Computed values

Task: estimate the PBE+SOC result for CSi3 (R3m).
Answer: DOS near EF (about ±0.2 eV) 0.214 states/eV per atom and mean Fermi speed 7.471 10⁵ m/s

Task: estimate the PBE result for willemite-II Si3N4 (I-43d) (-1% uniaxial strain along [001]).
Answer: average volume per atom 9.7 Å3/atom
As measured, unstrained Si3N4 (P63/m) has a volume of 10.39 Å³/atom (150 K, diffraction).